| Crystal | Symmetry | System | Theory | Remark | Result | observed |
|---|---|---|---|---|---|---|
| Cu<sub>5</sub>Zn<sub>4</sub>Tl | P4/mmm | - | DFT-PBEsol | - | density of states N(E) averaged over approximately E<sub>F</sub> ± 0.2 eV 0.247 states/eV per atom | - |
| Ta5Mo | Cmmm | at 16 GPa | TASK | - | density of states N(E) averaged over approximately E<sub>F</sub> ± 0.2 eV 0.944 states/eV per atom | - |
| Ag<sub>2</sub>FeCuP<sub>2</sub>O<sub>8</sub> | P-4 | - | PBEsol+SOC | - | magnetic moment 0.32 μ_B/atom | - |
| Co<sub>2</sub>PtNi<sub>2</sub>Al<sub>3</sub> | Pmm2 | - | DFT-PBEsol | - | unit-cell edge length a 2.835 Å; b 4.054 Å; lattice constant c 8.234 Å; density 8.972 g/cm3; avg. NN distance r<sub>NN</sub> 2.431 Å | - |
| Pt<sub>3</sub>Al<sub>5</sub> | Cmmm | - | HISS | - | calculated VBM–CBM gap 0.00 eV | - |
| BaSr<sub>4</sub>O<sub>5</sub> | C2/m | - | rigid-ion Morse (force field) | - | bulk modulus B<sub>0</sub> 71 GPa | - |
| Cd<sub>2</sub>Al<sub>2</sub>Se<sub>3</sub>Te<sub>2</sub> | P-3m1 | - | r2SCAN+D3(BJ) | - | average electron effective mass 0.33 mₑ | - |
| MgK<sub>2</sub>SiTeSe<sub>3</sub> | Cm | - | PET-OMat-S (machine-learned potential) | - | mean atomic volume 29.7 Å^3/atom | - |
| HfCr<sub>2</sub>In | P4/mmm | - | OFR2 | not the ground state | mean atomic volume 16.7 Å^3/atom | - |
| CsAuHgSe<sub>2</sub> | Cmme | - | DFT-HSE06 | - | calculated minimum direct energy gap 2.438 eV | - |
| rock-salt YAs | Fm-3m | - | DFT-r2SCAN | - | density 5.504 g/cm3; avg. NN distance r<sub>NN</sub> 2.913 Å; unit-cell edge length a 5.826 Å; average distance from the As site to its 6 nearest neighbors 2.913 Å | density = 5.59 g/cm³ (cubic), a = 5.796 Å (NaCl structure) |
| Ga<sub>4</sub>S<sub>4</sub>TeSe | Cm | - | r2SCAN+D3(BJ) | - | calculated VBM–CBM gap 0.40 eV | - |
| VRh3 | Pm-3m | +1.6% biaxial strain in the (111) plane | DFT-r2SCAN | - | mean atomic volume 13.8 Å^3/atom | unstrained VRh3 (Pm-3m): volume = 13.66 Å³/atom (diffraction) |
| SrNiSO<sub>6</sub> | P312 | under biaxial strain of +0.5% in the (0001) plane | DFT-r2SCAN | - | directionally averaged hole effective mass (harmonic mean) 2.584 mₑ; strain-induced change in total energy 0.473 meV per atom; avg. in-plane stress (+ = tension) 1.657 GPa | - |
| Mg2HfPb | P4/mmm | +4.5% shear strain between [100] and [001] | DFT-r2SCAN | - | avg. NN distance r<sub>NN</sub> 3.072 Å; minimum distance from Mg to its nearest neighbors 3.072 Å; largest Mg–ligand distance in the first coordination shell 3.214 Å | - |
| Hf<sub>3</sub>TaBi<sub>2</sub>As<sub>2</sub> | P3m1 | - | DFT-PBEsol | - | mean atomic volume 21.4 Å^3/atom | - |